DFT results

crystal	space group	system	method	remark	result	lab value
RuSb4	P21/c	-	r²SCAN	-	density of states within about 0.2 eV of the Fermi level 0.329 states/eV per atom	-
theta-aluminum(III) oxide	-	uniaxial [010] strain of +1.6%	HSE06@PBE	-	computed smallest direct gap 6.893 eV	unstrained Al2O3 (α, R-3c): band gap = 8.8 eV (300 K)
Mo3WS8	P-6m2	(0001) plane strained biaxially by -2.4%	DFT-LDA	-	volume 16.2 Å³ per atom	-
Te2O3Se3	Cmm2	4 GPa	r²SCAN	-	volume 21.1 Å³ per atom	-
AlPtCo2	Pmmm	+1.6% biaxial strain parallel to (100), zero out-of-plane strain	GGA-PBE	-	computed band gap 0.00 eV	-
Sn4Pb	I-4m2	-	GGA-PBE	doubtful	density of states within about 0.2 eV of the Fermi level 0.139 states/eV per atom	-
NbCu3Se3S	R3m	-	GGA-PBE	-	electron effective mass 1.14 electron masses	-
Fe19Tb5B6	P6/mmm	-	GGA-PBE	-	formation energy -0.25 eV per atom	-
Ti3SrBa2O9	Cmmm	(001) plane strained biaxially by +2%	r²SCAN	doubtful	hole mass (harmonic mean over directions) 1.219 m_e	-
dialuminium titanium pentaoxide (Al2TiO5)	Cmc21	uniaxially strained by +3% along [010], zero transverse strain	GGA-PBEsol	doubtful	hole mass (harmonic mean over directions) 1.201 m_e; energy relative to the unstrained cell 9.006 meV/atom	-
Ag5CuSn2	Pmm2	-	GGA-PBE	without LO-TO splitting	highest zone-center phonon 151 cm⁻¹	-
titanium monoboride (TiB)	Pnma	-	WC+SOC	-	density of states within about 0.4 eV of the Fermi level 0.534 states/eV per atom	-
MnSr2F6	Cmce	-	r²SCAN	-	magnetic moment 0.00 μB per atom	-
Cu4SnSiO8	P2/m	+3% biaxial strain in the (001) plane	GGA-PBE	-	volume 11.1 Å³ per atom	-
GST-124 (GeSb2Te4)	R3m	+3.6% shear deformation between [1-100] and [11-20]	rev-vdW-DF2	-	energy relative to the unstrained cell 3.607 meV/atom; shear stress 1.029 GPa	-
Ag2In2SeTe3	C2	-	GGA-PBEsol	-	formation energy -0.25 eV per atom	-
trirutile-type magnesium ditantalate	-	16 GPa	revPBE	-	hole mass (harmonic mean over directions) 1.764 m_e	-
RuCoSi4	P4/mmm	-	GGA-PBE	-	volume 13.9 Å³ per atom	-
Ni2FeMn	Pmmm	(100) plane strained biaxially by -2%	GGA-PBEsol	-	density of states within about 0.2 eV of the Fermi level 0.991 states/eV per atom; spin polarisation near the Fermi level -34.35 %; largest spin moment on one atom 3.171 μB	-
W2CoPt	Pmm2	at 4 GPa	EAM (force field)	-	volume 15.1 Å³ per atom	-
cubic ceric oxide	-	-	r²SCAN	-	computed band gap 2.16 eV	band gap = 3.19 eV
yttrium orthoniobate (YNbO4)	P21/c	uniaxial [001] strain of +1.2%	GGA-PBE	-	computed band gap 2.13 eV	unstrained YNbO4 (C2/c): band gap = 4.1 eV (powder, absorption edge and luminescence excitation)
GeSiO4	I-4	(110) plane strained biaxially by +2.4%	r²SCAN	-	lattice constant c 7.639 Å; density 2.869 g/cm³; mean distance to the nearest neighbour 1.642 Å; shortest distance from Si to its first shell of neighbours 1.623 Å; longest distance from Si to its first shell of neighbours 1.624 Å; strain normal to the (110) plane -1.217 %	-
Ta6ZrSiC4	P-6m2	-	GGA-PBE	-	volume 13.8 Å³ per atom	-
Zn4MgO5	Cm	+2% biaxial strain parallel to (100), zero out-of-plane strain	AM05	-	computed smallest direct gap 1.128 eV	Zn0.8Mg0.2O (alloy, Fm-3m): smallest direct gap = 4.73 eV (film, abstract says band gap)
2H-zinc monoselenide	-	-	WC	-	electron effective mass 0.09 electron masses	ZnSe (F-43m): electron mass = 0.142 m_e
Zn2CdMgO4	P3m1	-	GGA-PBE	-	hole mass (harmonic mean over directions) 0.510 m_e	-
Ni3PtSi4	Pm	(001) plane strained biaxially by -1.6%	GGA-PBEsol	-	lattice constant a 5.146 Å; lattice constant b 3.354 Å; lattice constant c 11.52 Å; density 8.072 g/cm³; mean distance to the nearest neighbour 2.296 Å; shortest distance from Ni to its first shell of neighbours 2.214 Å	-
tetragonal zirconium oxide sulfide	-	(001) plane strained biaxially by +0.75%	HSE06@PBE	-	computed band gap 1.94 eV	-
BiSbS3	-	2D form	TPSS	-	electron effective mass 0.21 electron masses	-
InGa2Al3N6	P3m1	-	GGA-PBEsol	-	computed band gap 1.01 eV	-
Ni4FeLa	P-6m2	(0001) plane strained biaxially by +2.25%	GGA-PBE	-	computed band gap 0.00 eV	-